Calculated properties

We ran HSE06 on SrYAl2 (Amm2) (remark: doubtful: it relaxed to a cell whose proportions differ from the given one's by over 8%) and found that its formation energy is -0.27 eV/atom.
We ran r2SCAN on BeZnGeTe4 (I-4) and found that its formation energy is -0.30 eV/atom.
When MgCd3S2Te2 (Cm) is calculated with optB88-vdW, the calculated smallest direct gap is 0.763 eV.
When CdHg5S2Te4 (P3m1) is calculated with N12, the bulk modulus is 40 GPa.
When SO3 (P21/c) is calculated with rVV10, the volume is 13.2 Å³/atom. In experiments on SO3 (P21/c), the volume is 13.78 Å³/atom (diffraction).
When Ag3SbTe4 (C2/m) is calculated with HSE06, the formation energy is -0.07 eV/atom.
When CdAs2 (I4122) (-4.5% biaxial strain in (110), no Poisson relaxation) is calculated with optPBE-vdW, the energy relative to the unstrained cell is 39.50 meV/atom and the mean in-plane stress, positive in tension is -5.756 GPa.
When Re3Si4 (I4/mmm) (at the lattice parameters of Mn3Si4) is calculated with r2SCAN, the lowest optical phonon at the zone centre (negative if imaginary) is 114.2 cm⁻¹.
When TiGe3C4 (P3m1) is calculated with GFN1-xTB (tight binding) (remark: without LO-TO splitting), the highest zone-center phonon frequency is 744 cm-1.
When 2H-SnS2 is calculated with r2SCAN+D3(BJ), the lattice constant a is 3.658 Å, the lattice constant c is 5.944 Å, the density is 4.407 g/cm³, the mean distance to the nearest neighbour is 2.569 Å, the shortest distance from Sn to its first shell of neighbours is 2.569 Å and the longest distance from Sn to its first shell of neighbours is 2.569 Å. Measurements on it find a = 3.645 Å (CdI2 type (C6)) and a density of 4.49 g/cm³.
We ran PBEsol on Nb6IrAl (Pm-3) (at the lattice parameters of W6IrAl) and found that its phonon-limited resistivity at 300 K is 54.8 μΩ cm.
We ran PBEsol+D3 on CsLiTeBr6 (P312) and found that its elastic constant C44 is 4.64 GPa, its highest zone-centre vibration of the computed cell is 302.4 cm⁻¹, its Poisson's ratio (Hill average) is 0.386, its longitudinal speed of sound in a polycrystal is 2.225 km/s, its transverse speed of sound in a polycrystal is 0.959 km/s and its elastic Debye temperature is 97.40 K.
We ran MS2 on PbSi3O8 (P2/m) and found that its calculated smallest direct gap is 1.597 eV.
When CdLa2SiO6 (R-3) is calculated with PBEsol, the shear modulus (Hill average) is 43.63 GPa, the Young's modulus (Hill average) is 120.0 GPa, the elastic constant C11 is 249.6 GPa, the elastic constant C12 is 130.2 GPa and the elastic constant C13 is 104.9 GPa.
We ran MACE-MPA-0 (machine-learned potential) on TiSiO4 (I-4m2) and found that its volume is 10.3 Å³/atom.
When Si2CN4 (Aea2) (+2.25% shear, axes [001] and [100]) is calculated with r2SCAN, the mean distance to the nearest neighbour is 1.490 Å, the shortest distance from N to its first shell of neighbours is 1.202 Å and the longest distance from N to its first shell of neighbours is 1.734 Å.
We ran HSE06+D3 on LuSbI6 (C2) and found that its lattice constant a is 7.522 Å, its lattice constant b is 13.03 Å, its lattice constant c is 7.581 Å, its density is 5.000 g/cm³, its mean distance to the nearest neighbour is 2.987 Å and its β of the conventional cell is 108.9 °.
When Ta3Mn3Ir3AlTl2 (Imm2) is calculated with HSE06, the highest zone-centre vibration of the computed cell is 334.3 cm⁻¹ and the energy of mixing from TaMnIrAl and TaMnIrTl in the F-43m structure is -0.292 meV/atom.
We ran MACE-MPA-0 (machine-learned potential) on Ca3GaO (Pm-3m) (+1.6% biaxial strain in the (001) plane) (remark: without LO-TO splitting) and found that its highest zone-center phonon frequency is 296 cm-1.
We ran PBEsol on In4NAs2Sb (I-42m) (at 0.5 GPa) and found that its volume is 25.3 Å³/atom.
We ran PBEsol on CdBe3S3Se (Pmm2) (remark: without LO-TO splitting) and found that its highest zone-center phonon frequency is 610 cm-1.
When ZrNbSb (I4/mmm) (-2% biaxial strain in the (100) plane) is calculated with HSE06, the calculated band gap is 0.00 eV.
We ran M06-SX on Rb2MnI4 (I4/mmm) ((001) biaxial strain, ε = -1.5%) and found that its largest spin moment on one atom is 4.565 μB.
We ran r2SCAN+D3(BJ) on Sb2Se2Te (R3m) (ε_[1-100] = +1.2%, uniaxial) (remark: without LO-TO splitting) and found that its highest zone-center phonon frequency is 194 cm-1.
When CaAgSi3 (I4mm) is calculated with WC, the formation energy is -0.24 eV/atom.
When In5GaP5Sb (Pmm2) is calculated with PET-MAD-S 1.6 (machine-learned potential), the bulk modulus is 62 GPa.
When Mg2Si2P2SbAs (P1) is calculated with PBEsol+SOC, the calculated band gap is 0.84 eV.
When Bi2STeI2 (P3m1) is calculated with HSE06+D3, the lowest optical phonon at the zone centre (negative if imaginary) is 15.34 cm⁻¹.
We ran r2SCAN on Sn3Ge2SiN8 (R3m) and found that its calculated smallest direct gap is 1.143 eV.
When Ba2LiO2Br (R-3m) is calculated with PBEsol (remark: doubtful), the hole mass (harmonic mean over directions) is 1.817 m_e.
When Zn2Si (Fm-3m) ((001) biaxial strain, ε = -2%) is calculated with OFR2, the volume is 16.1 Å³/atom.
We ran r2SCAN+SOC on Ti3Ru2Au (P4/mmm) and found that its density of states within about 0.2 eV of the Fermi level is 0.712 states/eV per atom.